crystal  space group  system  experiment  method  V/N [A^3/atom]
trigonal LiCoSe₂  P3̄m1  -  -  r2SCAN meta-GGA  16.6
tetragonal CsCuF₄  P4/mmm  spin polarisation off  -  r²SCAN+rVV10  15.3
triclinic SCl₄  P1̄  -  -  r²SCAN+rVV10  24.5
orthorhombic Ba₅H₂O₂I₄  Ama2  -  -  r²SCAN+rVV10  31.1
orthorhombic Na₂AgAs  Cmcm  -  Na2AgAs (C2221): volume 22.60 Å³/atom (diffraction)  r²SCAN+rVV10  22.3
tetragonal BaOs₂Sb₂  I4/mmm  -  -  r²SCAN+rVV10  24.2
tetragonal Cu₂SbSe₄  I4̄2m  -  -  DFT (PBEsol)  23.1
rhombohedral CuTaCl₆  R3̄  -  -  r2SCAN meta-GGA  22.8